Computed values

monoclinic Sc4Ga5Si3 in No. 8
functional: DFT (LDA)
electronic density of states near the Fermi level (within about 0.4 eV): 0.552 states/eV per atom

orthorhombic NiAu2CuSn2 in No. 71, under 4 GPa
functional: vdW-DF
atomic volume: 18.6 Å³/atom

rhombohedral Ag6Au2Te3Se in No. 146
functional: PET-OMat-S (machine-learned potential)
modulus of rigidity (Hill average): 6.98 GPa
E_Hill: 19.84 GPa
highest Γ-point phonon frequency of the simulation cell: 193.5 cm^-1
energy relative to the composition-weighted average of Ag3AuSe2 and Ag3AuTe2 in their R32 forms: 0.829 meV atom⁻¹
Poisson's ratio (Voigt–Reuss–Hill average): 0.421
longitudinal sound velocity vl (polycrystalline): 2.494 km/s

tetragonal SrZn2 in No. 129
functional: r²SCAN+D3(BJ)
atomic volume: 24.0 Å³/atom
experiment: SrZn2 (Imma): volume = 24.28 Å³/atom (diffraction)

rhombohedral BiFeO3, -3% biaxial strain in (0001), no Poisson relaxation
functional: MACE-MPA-0 (machine-learned potential)
minimum optical phonon frequency ω_min at the Γ point (imaginary modes negative): 92.23 cm^-1

Cd2HgZnTe4 in P3m1, +6.75% shear strain between [0001] and [11-20]
functional: hybrid DFT (HSE06)
remark: without LO-TO splitting
highest-frequency Γ mode without LO–TO splitting: 176 cm^-1

NbGe2 in I4/mmm
functional: DFT (PBEsol)
electronic density of states near the Fermi level (within about 0.2 eV): 0.308 states/eV per atom
average Fermi velocity: 6.908 10⁵ m/s
modulus of rigidity (Hill average): 124.9 GPa
E_Hill: 295.7 GPa
elastic stiffness constant C11: 249.8 GPa
elastic stiffness constant C12: 126.0 GPa

rhombohedral Mg2SnGeO6 in No. 146
functional: MACE-MPA-0 (machine-learned potential)
modulus of rigidity (Hill average): 80.56 GPa
E_Hill: 205.0 GPa
highest Γ-point phonon frequency of the simulation cell: 633.5 cm^-1
Poisson's ratio (Voigt–Reuss–Hill average): 0.272
longitudinal sound velocity vl (polycrystalline): 7.093 km/s
vt (polycrystal): 3.968 km/s

orthorhombic KTlS3 in No. 36
functional: DFT (PBEsol)
minimum optical phonon frequency ω_min at the Γ point (imaginary modes negative): 19.23 cm^-1

tetragonal CsKLi2Te2 in No. 99
functional: WC
atomic volume: 32.4 Å³/atom

tetragonal RbIn2ClBr2 in No. 139, same cell size and shape as KIn2ClBr2
functional: DFT (r2SCAN)
average nearest-neighbor distance ⟨dNN⟩: 3.230 Å
⟨d⟩ from the Rb site to its 6 NNs: 3.308 Å

SnGe3Se3Te in Pm, -1.6% biaxial strain in the (001) plane
functional: r²SCAN+rVV10
remark: without LO-TO splitting
highest-frequency Γ mode without LO–TO splitting: 224 cm^-1